First-principles data

As measured, unstrained AgBr (Fm-3m) has a volume of 24.07 Å³/atom (diffraction). We ran DFT-r2SCAN on rock-salt AgBr (Fm-3m) (+1% (111) biaxial strain) and found that its mean atomic volume is 24.3 Å3/atom.

When As5Ga5InP (Cm) (+1.5% (010) biaxial strain) is calculated with GFN1-xTB (tight binding), the mean atomic volume is 24.4 Å3/atom.

When ordered Hg0.8Zn0.2Se (R3m) (+1% (0001) biaxial strain) is calculated with Stillinger-Weber (force field), the mean atomic volume is 27.2 Å3/atom.

We ran rigid-ion Morse (force field) on Mg2O6SiSn (R3) and found that its mean atomic volume is 10.3 Å3/atom.

In experiments on Ba2F2Fe2OS2 (I4/mmm), the volume is 18.03 Å³/atom (diffraction). When Ba2F2Fe2OS2 (I4/mmm) is calculated with PET-OMat-S (machine-learned potential), the mean atomic volume is 19.0 Å3/atom.

Experimentally, unstrained Ag (Fm-3m) has a volume of 17.06 Å³/atom (diffraction). When fcc Ag (uniaxial strain ε = -1% along [001]) is calculated with DFT-PBEsol, the mean atomic volume is 16.6 Å3/atom.

We ran DFT-PBEsol on Fe2MnNi9 (P4/mmm) (+0.75% (001) biaxial strain) and found that its mean atomic volume is 10.8 Å3/atom.

When Al3As2P3SbTl3 (P31m) (4 GPa) is calculated with PET-MAD-S 1.6 (machine-learned potential), the mean atomic volume is 24.7 Å3/atom.

We ran DFT-PBEsol on CuPt-ordered GaSb0.5As0.5 and found that its mean atomic volume is 25.6 Å3/atom.

When ordered W0.25Mo0.75Te2 (Imm2) is calculated with r2SCAN+rVV10, the mean atomic volume is 25.8 Å3/atom.

Measurements on unstrained HfN (Fm-3m) find a volume of 11.53 Å³/atom (diffraction). When HfN (P63/mmc) (+1.2% uniaxial strain along [0001]) is calculated with DFT-r2SCAN, the mean atomic volume is 11.6 Å3/atom.

When C3GeSi3Sn (P3m1) (-1.5% (0001) biaxial strain) is calculated with PET-OMAD-S (machine-learned potential), the mean atomic volume is 13.6 Å3/atom.

When NbRu2 (Fd-3m) is calculated with PET-MAD-S 1.6 (machine-learned potential), the mean atomic volume is 15.4 Å3/atom.

We ran DFT-r2SCAN on BiCd2 (P63/mmc) (6 GPa) and found that its mean atomic volume is 23.9 Å3/atom.

When Rh (Fm-3m) is measured, the volume is 13.75 Å³/atom (diffraction). We ran DFT-PBE on fcc Rh and found that its mean atomic volume is 14.1 Å3/atom.

When HfTiVN3 (P3m1) (-0.8% biaxial strain in the (11-20) plane) is calculated with SevenNet-l3i5 (machine-learned potential), the mean atomic volume is 9.9 Å3/atom.

We ran DFT-r2SCAN on TiNbGe2 (Cmmm) and found that its mean atomic volume is 16.4 Å3/atom.

When NbMo2CrN4 (P2/m) (-1.5% biaxial strain in the (100) plane) is calculated with DFT-PBE, the mean atomic volume is 9.7 Å3/atom.

When unstrained SrAu2 (Imma) is measured, the volume is 24.15 Å³/atom (diffraction). We ran PET-OMAD-S (machine-learned potential) on SrAu2 (P6/mmm) (-1.5% biaxial strain in the (0001) plane) and found that its mean atomic volume is 24.2 Å3/atom.

When C2PbTi4Zn (P-6m2) is calculated with MACE-MPA-0 (machine-learned potential), the mean atomic volume is 14.8 Å3/atom.

When ordered In0.5Ga0.5O (P4mm) is calculated with vdW-DF-C09 (remark: doubtful: it relaxed to a cell whose proportions differ from the given one's by over 8%), the mean atomic volume is 15.2 Å3/atom.

When Ge3HfO8 (Cmmm) is calculated with DFT-r2SCAN, the mean atomic volume is 10.1 Å3/atom.

We ran optB88-vdW on ordered InP0.875As0.125 (R3) and found that its mean atomic volume is 24.9 Å3/atom.

Experimentally, Si2Ti (Fddd) has a volume of 14.14 Å³/atom (diffraction). When Si2Ti (I4/mmm) is calculated with DFT (LDA), the mean atomic volume is 13.7 Å3/atom.

We ran DFT-PBE on BaFeGe9Rh (C2/c) and found that its mean atomic volume is 19.8 Å3/atom.

When AlB3N4 (P-4m2) (-1.5% (110) biaxial strain) is calculated with GFN1-xTB (tight binding), the mean atomic volume is 7.0 Å3/atom.

When Co2NbNi (P4/mmm) is calculated with DFT-PBEsol, the mean atomic volume is 11.6 Å3/atom.

When Co3MoPt3Ti (P-4m2) is calculated with MACE-MPA-0 (machine-learned potential), the mean atomic volume is 13.8 Å3/atom.

When ordered HgSe0.2Te0.8 (Imm2) is calculated with DFT-r2SCAN, the mean atomic volume is 34.3 Å3/atom.

We ran CHGNet 0.3.0+D3(BJ) (machine-learned potential) on W3MoS2Se6 (P3m1) (-1.6% biaxial strain in the (0001) plane) and found that its mean atomic volume is 19.0 Å3/atom.

We ran PET-MAD-S 1.6 (machine-learned potential) on HfMo2N3 (C2/m) (C2/m chemical order, 50% hetero-pairs) and found that its mean atomic volume is 10.8 Å3/atom.

We ran rev-vdW-DF2 on Br2MoP2W (P-6m2) (1.5 GPa) and found that its mean atomic volume is 18.3 Å3/atom.